Computed values

* K2LaLuS4 (potassium lanthanum lutetium sulfide) in C2/m: MACE-MPA-0 (machine-learned potential) heat of formation -1.9 eV atom⁻¹
* PdNiSi2 (palladium nickel silicide) in P21/m, +1.5% biaxial strain in the (001) plane, other dimensions held: rSCAN DOS within ~0.2 eV of EF 0.291 states/eV per atom
* β-quartz GeO2: PBE+D2 (remark: doubtful: it includes the strain energy of another functional's geometry) heat of formation -1.5 eV atom⁻¹; vs observed: GeO2 (phase not stated): formation enthalpy = -580 kJ/mol, or -2.004 eV/atom (298 K)
* PbSiGe2 in P3m1: DFT-r2SCAN density of states at the Fermi level 0.183 states/eV per atom, Fermi velocity averaged over the Fermi surface 4.098 10⁵ m/s
* orthorhombic WP, +1.5% biaxial strain in the (001) plane: PET-OMAD-S (machine-learned potential) mean atomic volume 15 A^3/atom; vs observed: unstrained WP (Pnma): volume = 14.39 Å³/atom (diffraction)
* LiGaVS4 in Imma, +2% biaxial strain in the (100) plane: SevenNet-l3i5 (machine-learned potential) strain-induced change in total energy 4.839 meV atom⁻¹, direction-averaged in-plane stress σip (positive for tension) 2.045 GPa
* Al2B2N3Sb in Amm2, at 4 GPa: DFT-PBE DOS within ~0.2 eV of EF 0.166 states/eV per atom
* chalcopyrite CuGaSe2 in I-42d, at 6 GPa: DFT-PBEsol frequency of the lowest Γ-point optical mode (negative values denote imaginary frequencies) 50.01 cm^-1
* Ge3Si3N8 in Cc: PET-MAD-S 1.6 (machine-learned potential) (remark: without LO-TO splitting) maximum zone-center phonon frequency (no LO-TO splitting) 987 cm^-1
* Sr-Bi compound Sr4Bi3 in I-43d: DFT-PBE (remark: doubtful) DOS within ~0.4 eV of EF 0.565 states/eV per atom
* SiGe in P63/mmc, +2.4% uniaxial strain along [11-20], other dimensions held: DFT-PBEsol strain-induced change in total energy 5.932 meV atom⁻¹, σ (uniaxial, tension positive) 3.662 GPa
* Fe2Co3Pt7Ni2 in P4mm: PW91 net magnetization 1.1 Bohr magnetons per atom
* Pt2Ni2GeSi in Cm, on the lattice of Pt2Pd2GeSi: r2SCAN+rVV10 DOS within ~0.4 eV of EF 0.444 states/eV per atom
* CsCl-type ZrRu, +1.2% biaxial strain in the (001) plane: DFT (LDA) DOS within ~0.2 eV of EF 0.325 states/eV per atom, Fermi velocity averaged over the Fermi surface 6.799 10⁵ m/s, strain-induced change in total energy 5.724 meV atom⁻¹, direction-averaged in-plane stress σip (positive for tension) 4.730 GPa
* SrPbTi2O6 (strontium lead titanium oxide) in P4/mmm, -3% uniaxial strain along [001]: DFT-PBE avg. transverse strain εT 0.850 %
* Fe-Co-Ni compound Fe4Co3Ni in P4/mmm: EAM (force field) bulk modulus 172 GPa
* Ge3Si7 in Imm2, +0.8% biaxial strain in the (001) plane: GFN1-xTB (tight binding) mean atomic volume 23 A^3/atom
* SnGeSi2O8 in Pm: DFT-PBE me* 0.30 m_0
* VNbSiN in R3m, at 6 GPa: DFT-r2SCAN ΔV/V -3.029 %
* Na2YTe2F in Cmmm: DFT-PBEsol mh* (harmonic average over directions) 0.638 m_0, Hill-averaged shear modulus GH 20.22 GPa, Hill-averaged Young's modulus 51.67 GPa, Poisson's ratio (Voigt–Reuss–Hill average) 0.278, aggregate compressional wave velocity VP 4.020 km/s
* Hf2Zr2C3N in R3m, +1% uniaxial strain along [0001]: DFT-PBEsol lattice parameter along the a axis 3.259 Å, c 32.25 Å, mass per unit volume 9.902 g/cc, avg. NN distance rNN 2.284 Å, distance from zirconium to the closest atom in its first coordination shell 2.272 Å, longest Zr–neighbour distance in the first coordination sphere 2.353 Å
* BaSrF4 (barium strontium fluoride) in P4/nmm, +0.5% biaxial strain in the (001) plane: DFT-PBEsol calculated VBM–CBM gap 6.7 eV
* hcp Ag in P63/mmc, -1% biaxial strain in the (0001) plane: DFT-r2SCAN mean atomic volume 17 A^3/atom; vs observed: unstrained Ag (P63/mmc): volume = 17.81 Å³/atom (diffraction)
* CsCl-type LaMg: DFT-r2SCAN mean atomic volume 31 A^3/atom; vs observed: volume = 31.17 Å³/atom (diffraction)